According to DFT-r2SCAN, interstitial F in Ti5VC5 (space group C2/m) has a binding energy of one added F atom of 4.29 eV, a volume that one added F atom takes up of 2.6 Å³ and a change of the cell's net moment with one F atom added of 0.00 μB. According to a search for hops corrected in HSE06 (with a learned potential, which alone relaxed some or all structures), γ-Ca2GeO4 (ion: H, by: interstitial, directions: 1) has a migration barrier for interstitial H along the easiest path, by HSE06 of 0.389 eV. At the DFT-r2SCAN level, Tb3Co2Ge4 (space group C2/m, monoclinic) (remark: 4f moments left out) shows a magnetic moment of 0.00 μB/atom. At the r²SCAN+U level, the neutral O vacancy (V_O) in ZrTi3O8 (space group Cmmm, orthorhombic) (O-rich) shows a formation energy of 5.05 eV. According to DFT-r2SCAN, a (10-11)-oriented surface of YNiIn (space group P-62m, hexagonal) (no spin) has a surface energy of 1.35 J/m2. Experiment gives SrAl2O4 (P21) an optical gap of 6.5 eV (onset of fundamental absorption in VUV spectra). According to an optimally tuned hybrid with spin-orbit coupling, SrAl2O4 (space group P21/c) has a computed band gap of 7.92 eV. At the a hybrid's calculation of manganese's light (HSE06 ΔSCF on r²SCAN+U's structure, scaled to measurement) level, BaMg2O3 (space group Cmc2_1, orthorhombic) shows an energy of Mn²⁺'s emission of 2.155 eV. According to r²SCAN+rVV10, the (110) surface of TiTaRe2 (space group Fm-3m) has a surface energy of 3.63 J/m2. At the DFT-HSE06 level, Ba2Mg(BO3)2 (space group R-3m) shows a magnetic moment of 0.00 μB/atom. At the DFT-r2SCAN level, Ca3NdMn4O12 (space group Pm, monoclinic) (remark: 4f moments left out) shows a magnetic moment of 0.65 μB/atom. At the r²SCAN+rVV10 level, a (111)-oriented surface of pyrochlore Ca2Ir2O7 shows a surface energy of 1.50 J/m2. According to DFT-r2SCAN, a (100)-oriented surface of Ta2N (space group P4_2/mnm, tetragonal) (remark: perhaps lowered by a distortion) has a surface energy of 2.43 J/m2. According to DFT-r2SCAN, Y2AlH2 (space group Cmcm, orthorhombic) has a formation energy of -0.54 eV/atom. According to DD-RSH-CAM with spin-orbit coupling, Na3TlAg2O6 (space group C2/m, monoclinic) has a computed excess of the least direct gap over the band gap by DD-RSH-CAM of 0.52 eV. According to DFT-r2SCAN, β-Ta2H has a shear modulus of 73 GPa and a Young's modulus of 196 GPa. According to DFT-r2SCAN, a (001)-oriented surface of YZrSb (space group I4/mmm, tetragonal) has a surface energy of 0.88 J/m2. According to r²SCAN+rVV10, a (110)-oriented surface of In2GeTe (space group I-42d, tetragonal) has a semilocal electron affinity of 4.57 eV and a semilocal ionisation energy of 4.82 eV. According to DFT-r2SCAN, Zr2Ge (space group P-62m, hexagonal) has an energy of the cheapest swap of two unlike atoms of 3.91 eV. According to DFT-r2SCAN, LaCoSbO (space group P4/nmm, tetragonal) has a volume of 19.5 Å³/atom. At the DFT-HSE06 level, CsSH (space group P2_1/m, monoclinic) shows a computed least direct gap of 4.31 eV and a computed band gap with spin-orbit coupling of 4.28 eV. According to the study of a defect (r²SCAN, against HSE06's band edges, with one trapped carrier's self-interaction removed), interstitial F in Ag2GeO3 (space group P212121) has a defect's formation energy in mid-gap, under the growth that favours it of 1.28 eV and an interstitial's formation energy in mid-gap, from its element of -1.14 eV. According to r²SCAN, against HSE06's band edges, a Fe dopant on a Si site (Fe_Si) in CdZnSi2P4 (space group I-4, tetragonal) has a defect's donor level, below the conduction-band bottom of 1.80 eV, a defect's acceptor level, above the valence-band top of 0.74 eV and a defect's deepest level, from the nearer band edge of 0.74 eV. According to DFT-r2SCAN, Mg3Au6Zn (space group P2_1/m, monoclinic) has a volume of 17.1 Å³/atom. According to DFT-HSE06, AgCdAlTe3 (space group C222_1, orthorhombic) has a computed least direct gap of 1.81 eV and a computed band gap with spin-orbit coupling of 1.58 eV.